Simulation summary

Formula  Symmetry  System  lab value  Method  Remark  Result
gas-phase dissociative ionization e⁻ + AlH3(py) → AlH2(py) + H⁺ + 2 e⁻  -  py: pyridine  -  PBE0-D3(BJ)//ωB97X-D3(BJ)  not checked against measurements  thermochemical reaction threshold ΔE(0 K) 16.82 eV
amorphous InGaZnO4 of low density (4.75 g/cm³)  -  O atom (bonded to 1 In, 1 Ga and 1 Zn; 3.13 Å from the defect) at an O vacancy (charge 0; the missing O was bonded to 1 In and 1 Ga; nearest metals In at 1.6 Å, Ga at 1.6 Å, In at 3.2 Å, Zn at 3.6 Å and Ga at 3.8 Å)  -  LAK on r2SCAN geometries  such values missed their lab check; a learned potential made the glass  NQCC C_Q for ¹⁷O 3.54 MHz
second transition state in the aqueous cleavage of the Si-Si bond of SiH2(OH)-SiF3 (a cluster model of silicon) by F⁻  -  3 further explicit waters, etchant at 1 mol/L, associative path; at this point: Si-Si breaks  -  ωB97M-V/SMD//B3LYP-D4  -  Si-Si WBO (bond to leaving group) 0.35; intrinsic atomic orbital partial charge on the central silicon atom 1.29 e; IAO-derived partial atomic charge on the Si being displaced 1.13 e
Co single atom on pristine 1H-phase WS<sub>2</sub> monolayer, free-standing  -  -  -  RPBE on r2SCAN+rVV10 geometries  the same calculation in r2SCAN+rVV10 missed its lab check  E<sub>b</sub> at the lowest-energy site, relative to the free atom (positive = bound) 1.71 eV; ΔE<sub>TS</sub> for atom permeation, referenced to the gas-phase atom 1.66 eV
alpha-Al<sub>2</sub>O<sub>3</sub>  -  aluminum-site ruthenium, q = -1  -  r2SCAN meta-GGA  -  average partial charge from Bader analysis of 6 oxygen atoms 2.1 Å away from the defect center -1.55 e; Bader effective charge of an individual Al atom at a distance of 2.6 Å from the defect center 2.51 e; average partial charge from Bader analysis of 3 aluminum atoms 2.8 Å away from the defect center 2.51 e; average partial charge from Bader analysis of 3 oxygen atoms 3.3 Å away from the defect center -1.67 e; average partial charge from Bader analysis of 3 aluminum atoms 3.3 Å away from the defect center 2.51 e; average partial charge from Bader analysis of 2 aluminum atoms 3.6 Å away from the defect center 2.51 e
gaseous PbI2  -  name: lead diiodide  -  ωB97M-V without VV10//ωB97X-D3(BJ)  -  permanent dipole moment 3.60 D
cubic BAs  F-43m  1/6[11-2](111) slip, glide set, hole-doped to 2×10²⁰ h⁺/cm³  -  r2SCAN meta-GGA  -  length of the slip vector, b 1.953 angstrom
gas-phase reaction TaCl4(OEt) → TaHCl4 + MeCHO  -  -  -  PBE0-D3(BJ)  not checked against measurements; the saddle lies below the separated products  single-step enthalpy barrier at 298 K 184.4 kJ/mol; one-step entropy change on activation at 298 K and 1 bar -8 J/(mol K)
hexagonal AlN  P6<sub>3</sub>mc  primary Al recoil, wurtzite, PKA bonded to 4 N, 192-atom supercell at 0 K, launched away from a bonded neighbor about 3° off that bond axis, 67° from the direction to a bonded neighbor, 72° from the c axis, impact parameter 1.3 Å with the Al atom 4.2 Å ahead, single trajectory at a PKA energy of 29.7 eV  -  PBEsol on r2SCAN geometries  not checked against measurements  stored defect energy after relaxation 11.05 eV
aqueous conversion of [TiF(OH)3(H2O)2] (distorted octahedral, singlet) to [TiF(OH)3] (tetrahedral, singlet)  -  H₂O(l) used to balance the equation  -  PBE0-D3(BJ)/SMD//B3LYP-D4 with no outer waters  not checked against measurements  standard-state Gibbs free energy change (25 °C) -14.3 kJ/mol
2H-WS<sub>2</sub>  P6<sub>3</sub>/mmc  tungsten-site antimony  -  G0W0@r2SCAN + r2SCAN+rVV10 relaxation energies  a charge may not be stable; not converged with the cell's size; not checked against measurements  trap level E<sub>t</sub> − E<sub>v</sub> (2-/-) 1.46 eV
In-Ga-Zn oxide (amorphous, 4:2:3 metal atomic ratio)  -  O atom (bonded to 3 In and 1 Zn at 1.94 to 2.28 Å), sample 3, generated by quenching, no defect introduced  -  r2SCAN meta-GGA  such values missed their lab check; a learned potential made the glass  NQCC C_Q for ¹⁷O -1.31 MHz; quadrupolar asymmetry parameter η<sub>Q</sub> 0.75
Ge-Si bond breaking by HF(aq) in SiGe modeled as a GeH<sub>2</sub>(SiH<sub>3</sub>)-SiH<sub>3</sub> cluster  -  3 additional explicit water molecules, 1 M etchant, direct pathway without adduct formation  -  PBE0-D3(BJ)/SMD//B3LYP-D4  this method missed its lab check  Gibbs free energy of the reactant complex relative to the separated reactants at 25 °C 28.0 kJ/mol; Gibbs energy of the transition state relative to the separated reactants (Ge-F forms, Ge-O forms, Ge-Si breaks and H transfer, 25 °C) 172.6 kJ/mol; Gibbs free energy of the product complex relative to the separated reactants at 25 °C 40.3 kJ/mol
isolated neutral H–B atom pair  -  lowest electronic state found, relative to the separated-atom limit  -  scalar-relativistic CCSD(T)  not checked against measurements  pair potential V(r) at r = 0.05 Å 1125.8 eV; pair potential V(r) at r = 0.07 Å 733.5 eV; pair potential V(r) at r = 0.1 Å 452.9 eV; pair potential V(r) at r = 0.125 Å 330.1 eV; pair potential V(r) at r = 0.15 Å 252.8 eV; pair potential V(r) at r = 0.2 Å 162.7 eV
short-circuited Pd(001)/KNbO<sub>3</sub>(001)/Pd(001) capacitor with a tetragonal P4mm film  -  17 cation planes thick, ending in NbO2, fcc Pd strained to fit the film, abrupt single-domain model  -  TASK on r2SCAN+rVV10 geometries  the same calculation in r2SCAN+rVV10 missed its lab check; sensitive to the k-mesh; carriers spilled into the film in r2SCAN+rVV10, so barriers and fields reflect a pinned band edge, not the interface; includes any change in the interface's bonding  change in the interfacial barrier E<sub>C</sub> − E<sub>F</sub> on ferroelectric switching (P away from minus toward the electrode) 0.46 eV
Hf<sub>0.5</sub>Zr<sub>0.5</sub>O<sub>2</sub> in the tetragonal P42/nmc phase with 6.25% titanium substitution on the cation sublattice  -  epitaxially strained to the (111) plane of the polar phase at -3% biaxial strain, in its own lowest-energy orientation, single Hf<sub>15</sub>Zr<sub>15</sub>Ti<sub>2</sub>O<sub>64</sub> SQS  -  GGA-PBEsol  not checked against measurements; the tetragonal cell is distorted, and is tetragonal only on average  mean optical dielectric constant 5.30
cubic InP  F-43m  indium-site zirconium, BTE-RTA, T = 300 K, q = +1, n<sub>def</sub> = 1e20 cm⁻³, carrier-phonon scattering not included  -  HSE06 (partly with r2SCAN force constants) + T-matrix and Boltzmann transport  the same calculation in r2SCAN missed its lab check on dopants that give free carriers; the defect's scattering is probably a little low  phonon frequency f_50 at 50% of the accumulated κ<sub>ph</sub> 1.4 THz; phonon mean free path (MFP) at which cumulative κ reaches 50% of the total 340 nm
conversion of one MoF<sub>6</sub>(g) with 6 Al(CH<sub>3</sub>)<sub>3</sub>(g) to Mo(s), releasing 6 Al(CH<sub>3</sub>)<sub>2</sub>F(g) and 3 C<sub>2</sub>H<sub>6</sub>(g)  -  -  -  CCSD(T) with measured sublimation enthalpies  -  ΔH<sub>rxn</sub>(298 K) -11.35 eV
C<sub>2</sub>HF<sub>3</sub>⁺ + H dissociation pathway of isolated CHF<sub>2</sub>CHF⁺  -  parent molecule: 1,2,2-trifluoroethyl radical  -  ωB97M-V//ωB97X-D3(BJ)  not checked against measurements  reaction energy for dissociation at 0 K 2.47 eV
vaporization of 1/4 Ta<sub>4</sub>F<sub>20</sub>(s) as TaF<sub>5</sub>(g)  -  crystal of discrete molecules packed in C2/m, 1 f.u. in the primitive cell  -  rev-vdW-DF2  this method missed its lab check on differences between like compounds  ΔE<sub>ZPE</sub> (gas minus crystal) -3.0 kJ/mol
diamond cubic Si  -  aluminum-hydrogen pair (Al<sub>Si</sub>–H<sub>i</sub>), charge 0, Cs symmetry, local vibrational mode: the 2nd highest of 2  -  r2SCAN meta-GGA  less sure, as it changed much in a smaller cell  fraction of the mode's kinetic energy localized on the defect's H atom 0.82; fraction of the mode's kinetic energy on a Si atom 1.51 Å from the defect's H atom 0.10; fraction of the mode's kinetic energy localized on the defect's Al atom 0.07; vibration angle of the defect's H atom from a ⟨111⟩ direction 25 °
OH on alpha-cristobalite SiO<sub>2</sub>(101) bearing 4.9 surface Si-CH<sub>3</sub> groups per nm²  -  coverage 0.61 per nm², reacted: its O on 1 Si, CH3 came loose from the slab, and in the surface 1 Si-C bond opened  -  r2SCAN+rVV10  not checked against measurements; other products may be lower  adsorption energy with surface reaction, referenced to the gas-phase molecule (exothermic negative) -2.10 eV
orthorhombic RhScGe  Pnma  cell setting with b < a < c  a = 6.511 Å (Guinier powder X-ray diffraction, on the paper's own axes)  r2SCAN meta-GGA  -  lattice parameter a 6.550 angstrom; lattice constant b 4.127 angstrom; lattice constant c 7.388 angstrom
the gas-phase dissociation HfCpBr → HfCp + Br  -  -  -  CCSD(T)//ωB97X-D3(BJ)  not checked against measurements; a ground state's spin is unsure; spin-contaminated  0 K bond dissociation energy 4.65 eV